DFT results

Crystal; Space group; System; experiment; Method; Remark; Formation energy per atom [eV per atom]
AuTlBr4; C2/m; freestanding sheet, 1 layer; -; SG4; doubtful: it includes the strain energy of another functional's geometry; -0.45
Cr4SnS8; F-43m; -; -; DFT-LDA; doubtful: it includes the strain energy of another functional's geometry; -0.70
Nb8Au; I4/mmm; -; -; MACE-MPA-0 (machine-learned potential); -; -0.04
Rh4Co6NiRu; P-1; -; -; SevenNet-l3i5 (machine-learned potential); -; 0.04
Ti6Al2PN; C2/m; -; -; r²SCAN+D3(BJ); -; -0.88
Mg2Pd3AuZn10; Cm; -; -; HSE06 hybrid DFT; -; -0.36
SbGaTe3; P21/m; -; -; r²SCAN+D3(BJ); -; -0.21
La3Al4; Immm; -; -; r²SCAN+SOC; -; -0.46
Sr2MgPd4Sb3; P-4m2; -; -; optB88-vdW; doubtful: it includes the strain energy of another functional's geometry; -0.67
AgCu; P4/nmm; -; -; r²SCAN+SOC; doubtful: it includes the strain energy of another functional's geometry; 0.05
HfTiNb4Ga6; C2/m; -; -; MACE-MPA-0 (machine-learned potential); -; -0.33
Ba3Mg6Pt3AgAu2; Fmm2; -; -; GGA-PBEsol; -; -0.59
TaCoNiAl; F-43m; -; -; r2SCAN meta-GGA; -; -0.39
LaCoBN; P4/nmm; -; -; r2SCAN meta-GGA; -; -0.98
Ta2NbN3; Amm2; -; -; r2SCAN meta-GGA; -; -1.36
Ga3AlP2NAs; Pm; -; -; PET-OMAD-S (machine-learned potential); -; -0.32
Nb2Mo2O11; R-3m; -; -; GGA-PBEsol; doubtful: it includes the strain energy of another functional's geometry; -2.25
ThBrCl; P21/m; -; -; rVV10; -; -1.86
Co2PdNi2; R3m; -; -; SevenNet-l3i5 (machine-learned potential); -; 0.08
Ir4BiSb3Se4; R3; -; -; r2SCAN meta-GGA; -; -0.50
Ta4SnC2P; P-6m2; -; -; r2SCAN meta-GGA; -; -0.64
gadolinium tritelluride; Cmcm; -; formation enthalpy -385.9 kJ/mol (298 K, EMF of concentration cells against a GdTe electrode); rVV10; -; -0.93
Na2Pb2S3; C2/m; -; -; BLYP; doubtful: it includes the strain energy of another functional's geometry; -0.85
Ca2ZrSnP2N2; P2/m; -; -; GAM; -; -0.16